Simulation summary

crystal; symmetry; system; theory; remark; result; measured
Au2GeSSe2; Cmc21, No. 36; -; LDA; doubtful: it relaxed to a cell whose proportions differ from the given one's by over 8%; volume per atom 24 Å³ per atom; -
Sn3Si3N8; R-3m, No. 166; -; r2SCAN+rVV10; -; volume per atom 11 Å³ per atom; -
ZnSeF; C2; +2.4% biaxial strain in the (001) plane; r²SCAN; -; "strain-induced change in total energy 4.272 meV/atom; mean in-plane stress (negative in compression) 1.313 GPa"; -
Al2MgS4; R-3m, No. 166; -; DD-RSH-CAM; -; calculated E_g 3.8 eV; Al2MgS4 (Pnma): band gap 4.33 eV (single crystal, 13 K, optical absorption)
Sn2In7; P-31m, No. 162; -; r²SCAN; -; formation energy 0.0 eV atom⁻¹; -
Al2Rh3Ba; P6/mmm, No. 191; with the lattice vectors of BaRh3Sn2; r2SCAN+SOC; doubtful: the k-mesh, or the interpolation on it, may be too coarse; mean density of states in a window of roughly ±0.2 eV centred on E_F 0.527 states/eV per atom; -
MoZnO4; I41/a, No. 88; pressurized to 8 GPa; GLLB-SC; -; calculated minimum vertical band gap 3.207 eV; MoZnO4 (wolframite, P2/c) at ambient pressure: band gap 3.22 eV
WLu2O6; I-42m, No. 121; -; GGA-PBEsol; -; volume per atom 13 Å³ per atom; WLu2O6 (P2/c): volume 11.96 Å³/atom (300 K, diffraction)
Zn2CdMg2S5; I-4m2, No. 119; -; PET-MAD-S 1.6+D3(BJ) (machine-learned potential); -; softest optical mode frequency at q = 0 (negative if unstable) 48.03 cm⁻¹; -
ZnRu2V; P4/mmm, No. 123; pressurized to 16 GPa; r2SCAN+SOC; -; "mean density of states in a window of roughly ±0.2 eV centred on E_F 0.589 states/eV per atom; mean Fermi speed 3.848 10⁵ m/s"; -
AuCdI3; C2/m; -; SevenNet-0+D3(BJ) (machine-learned potential); doubtful: it relaxed to a cell whose proportions differ from the given one's by over 8%; volume per atom 34 Å³ per atom; -
Pt4MoW; P4/mmm, No. 123; ε_[001] = +2.4%, uniaxial; GGA-PBEsol; doubtful; strain-induced change in total energy 8.548 meV/atom; -